First-principles data

Within HSE06 hybrid DFT, SnAs2Se4 (R-3m, no. 166) is found to have a calculated smallest direct gap of 0.710 eV and a harmonic average of the effective mass of holes over crystal directions of 0.252 m_e.
Within WC, monoclinic HfO2 (P21/c, no. 14) is found to have a calculated smallest direct gap of 4.056 eV. In experiments on it, the smallest direct gap is 5.61 eV (monoclinic, powder, 300 K, diffuse reflectance).
LaTaO4 (Cmc21) (-1.5% biaxial strain in the (100) plane) was studied in r2SCAN meta-GGA, where its calculated smallest direct gap equals 3.741 eV.
In2AlGaSe6 (P1) (at 6 GPa) was studied in r²SCANh, where its calculated smallest direct gap equals 2.105 eV.
LiCuAl2Se4 (I-4, no. 82) was studied in LC-ωPBE, where its calculated smallest direct gap equals 7.837 eV.
GaClBrI (P21/m, no. 11) was studied in HSE06+D3, where its calculated smallest direct gap equals 4.252 eV.
CaHN (Pnma, no. 62) (in the unit cell of SrHN) was studied in vdW-DF-cx, where its calculated smallest direct gap equals 1.857 eV.
Within HSE06 hybrid DFT, CdSiN2 (I-42d, no. 122) (pressure: 15 GPa) is found to have a calculated smallest direct gap of 4.002 eV.
NbIrSi (F-43m, no. 216) was studied in HSE06 hybrid DFT, where its calculated smallest direct gap equals 1.770 eV.
Cu2InGaSe2Te2 (C2, no. 5) ((001) in-plane biaxial strain of +3%) was studied in B3PW91, where its calculated smallest direct gap equals 0.975 eV.
Within HISS+SOC, ordered GaP0.8Sb0.2 (R3m, no. 160) (pressure: 1.5 GPa) is found to have a calculated smallest direct gap of 0.743 eV.
Within GW (G₀W₀@r²SCAN), LiAgGa2S4 (I-42m) (-1.2% biaxial strain in the (001) plane) is found to have a calculated smallest direct gap of 3.017 eV.